Q: What does DFT (PBEsol) give for IrNi5Cu2Al8 [Cmmm, orthorhombic] (uniaxial [100] strain of -2.4%)?
A: The density of states N(E) averaged over approximately EF ± 0.4 eV is 0.355 states/eV per atom, the energy difference ΔE with respect to the unstrained lattice is 2.067 meV atom⁻¹ and the stress along the uniaxial loading direction (positive for tension) is -2.554 GPa.

Q: What does DFT (LDA) give for Pt2SSe3 [P3m1, trigonal]?
A: The density of states N(E) averaged over approximately EF ± 0.4 eV is 0.236 states/eV per atom.

Task: estimate the DFT (PBE) result for HfSi5C4Ge2 [Pmm2, orthorhombic].
Answer: density of states N(E) averaged over approximately EF ± 0.4 eV 0.183 states/eV per atom

Task: estimate the revPBE result for Na2Mn2PAs [P4mm] (spins alternating (001) planes).
Answer: density of states N(E) averaged over approximately EF ± 0.4 eV 0.529 states/eV per atom and largest single-site spin moment (m_max) 1.610 μ_B

Task: estimate the DFT (PBEsol) result for La3Ti2AlO9 [P-3m1] (+1.5% shear strain between [0001] and [11-20]).
Answer: density of states N(E) averaged over approximately EF ± 0.4 eV 0.324 states/eV per atom, spin polarisation near the Fermi level 12.85 % and largest single-site spin moment (m_max) 0.375 μ_B

Task: estimate the DFT (PBEsol) result for W3Mo5N8 [P-3m1, trigonal].
Answer: density of states N(E) averaged over approximately EF ± 0.4 eV 0.378 states/eV per atom

Q: What does DFT (LDA) give for Au2CuSn3 [Cm] (-3% biaxial strain in the (010) plane)?
A: The density of states N(E) averaged over approximately EF ± 0.4 eV is 0.359 states/eV per atom.

Task: estimate the DFT (r2SCAN) result for TaNbCN [P-6, hexagonal] (uniaxial [0001] strain of +1%).
Answer: density of states N(E) averaged over approximately EF ± 0.4 eV 0.326 states/eV per atom

Task: estimate the PW91 result for TiTa8AlC6 [P-6m2, hexagonal].
Answer: density of states N(E) averaged over approximately EF ± 0.4 eV 0.453 states/eV per atom, spin polarisation near the Fermi level 4.49 % and largest single-site spin moment (m_max) 0.392 μ_B

Q: What does revPBE give for PdCrO2 [C2/m] (+3% uniaxial strain along [010])?
A: The density of states N(E) averaged over approximately EF ± 0.4 eV is 0.247 states/eV per atom and the largest single-site spin moment (m_max) is 2.581 μ_B.
Experiment gives unstrained PdCrO2 (delafossite, R-3m) an ordered moment of 2.2 μB (single crystal, for Cr, 2 K, single-crystal neutron diffraction).

Task: estimate the MS2 result for NbSiC2 [P3m1] (-1.2% uniaxial strain along [0001]).
Answer: density of states N(E) averaged over approximately EF ± 0.4 eV 0.205 states/eV per atom

Q: What does MS2 give for Ta3Nb4C7 [C2/m, monoclinic] (lattice fixed to that of Ta3Nb4N7)?
A: The density of states N(E) averaged over approximately EF ± 0.4 eV is 0.306 states/eV per atom.

Q: What does LAK give for Ti2VCN2 [C2/m, monoclinic] (under biaxial strain of -1.5% in the (100) plane)?
A: The density of states N(E) averaged over approximately EF ± 0.4 eV is 0.395 states/eV per atom.

Q: What does DFT (PBEsol) give for MnFePdNi9 [Amm2, orthorhombic]?
A: The density of states N(E) averaged over approximately EF ± 0.4 eV is 1.157 states/eV per atom, the spin polarisation near the Fermi level is -34.66 % and the largest single-site spin moment (m_max) is 3.154 μ_B.

Q: What does r2SCAN+D3(BJ) give for TaAsI [P-6m2, hexagonal]?
A: The density of states N(E) averaged over approximately EF ± 0.4 eV is 0.672 states/eV per atom.

Task: estimate the PBE+D3(BJ) result for Nb2W2Se7Te [Cm, monoclinic] (under biaxial strain of -1.5% in the (100) plane) (remark: doubtful).
Answer: density of states N(E) averaged over approximately EF ± 0.4 eV 0.489 states/eV per atom